First-principles data

Sn2NbSiS6 [R-3m] | r²SCAN+rVV10 (remark: the magnetic order is undecided) | highest magnetic moment on any atom 0.20 μ_B | net magnetization 0.02 T | magnitude of the spin polarization at the Fermi level 21 % | FM stabilisation energy against the most favourable competing order 3 meV per magnetic atom
Ti3InBi [P4/nmm] | r²SCAN+rVV10 | highest magnetic moment on any atom 0.73 μ_B | net magnetization 0.00 T | magnitude of the spin polarization at the Fermi level 0.00 % | FM stabilisation energy against the most favourable competing order -17.5 meV per magnetic atom
Mn2PdBi2 [F-43m] | r²SCAN+rVV10 | formation energy -0.13 eV atom⁻¹
CuFeSc2O5 [P-6m2] | r²SCAN+U, by a search for non-collinear orders | total magnetization from a noncollinear calculation 0.00 μB per formula unit
Cu4O [Pmma] | r2SCAN | mass per unit volume 7.69 g/cm3 | energy relative to competing phases 108 meV/atom | cohesive energy E_c 3.88 eV atom⁻¹ | DOS at E_F 0.17 per eV per atom
Gd3Ni2Pb [Pmmn] | r2SCAN | volume 23.9 Å3/atom
InTiIrO5 [P-1] | r²SCAN+U | volume 11.5 Å3/atom
Mn3Ge5 [P-4n2] | r2SCAN | formation energy 0.04 eV atom⁻¹
NbN2 [C2/m] | r2SCAN | formation energy -0.88 eV atom⁻¹
AgCl2 [C2/m] | r²SCAN+rVV10 | volume 23.9 Å3/atom
MnFeGa2Rh4O12 [P-6m2] | r²SCAN+U, by a search for non-collinear orders | total magnetization from a noncollinear calculation 0.00 μB per formula unit
Cs2HgSnTe4 [I-42m] | G0W0 with spin-orbit coupling | calculated E_gap 1.49 eV
half-Heusler TiIrSb | r2SCAN | compression modulus 172 GPa
Th2RuAl3 [P6_3/mmc] | r2SCAN | volume 20.3 Å3/atom
Rb2CuFeCl6 [Fm-3m] | r²SCAN+U+rVV10 | calculated E_gap 0.60 eV
SiO2 [I-42d] | r2SCAN | volume 14.8 Å3/atom; vs observed: SiO2 (P3221): volume 13.03 Å³/atom (diffraction)
Nb8Tc2O25 [I-4] | r2SCAN | volume 13.7 Å3/atom
MgNb2N4 [P4_12_12] | r2SCAN | net magnetization 0.00 μ_B/atom
antiperovskite Mn3RhN | r2SCAN | E(lowest collinear) − E(spin spiral) 0.0 meV per magnetic atom | share of the cost of twisting the spins removed by exchange frustration 40 % | departure from collinearity between the closest mutually rotated neighbouring moments in the spiral 0.00 degrees | twist rate of the spin spiral 0 ° per nm
Cu8Bi [P3] | r2SCAN | volume 14.2 Å3/atom
BaMg2Sb2 [P-3m1] | r²SCAN+rVV10 | calculated E_gap 1.16 eV
(NH4)2Rb3Al4TaF22 [P1] | HSE06 | volume 12.6 Å3/atom
Zn2ScAlSe5 [R3m] | optB86b-vdW | formation energy -0.96 eV atom⁻¹
CdSeO4 [Cmcm] | r²SCAN+rVV10 | modulus of rigidity (G) 25 GPa | Young's modulus (Y) 65 GPa
AgSn2Bi3 [P3m1] | r²SCAN+rVV10 | formation energy 0.02 eV atom⁻¹
Cu3SiO3 [P2_1] | r2SCAN | net magnetization 0.00 μ_B/atom
Ta7Ge4 [C2/m] | r2SCAN | net magnetization 0.00 μ_B/atom
AgCu2AsO4 [C2/c], compare: mixture | BEEF-vdW (remark: relaxed again to an a axis 11% longer than its try's) | BEEF-vdW formation energy -0.727 eV atom⁻¹ | Bayesian error estimate for the energy of formation (BEEF-vdW) 0.144 eV atom⁻¹ | spread in the energy relative to the mixture of competing phases 49 meV/atom | fraction of the ensemble in which it is lower in energy than the mixture of competing phases 62 %
ZrNbAl [Pmm2] | r2SCAN | net magnetization 0.00 μ_B/atom
Co2GeO5 [C2], spin-paired calculation | r²SCAN+U | mass per unit volume 5.19 g/cm3
YPtIn [Pnma] | r2SCAN | compression modulus 109 GPa
NiPd6In [Fm-3m] | r2SCAN | highest magnetic moment on any atom 1.24 μ_B | net magnetization 0.00 T | magnitude of the spin polarization at the Fermi level 0.00 % | FM stabilisation energy against the most favourable competing order -20 meV per magnetic atom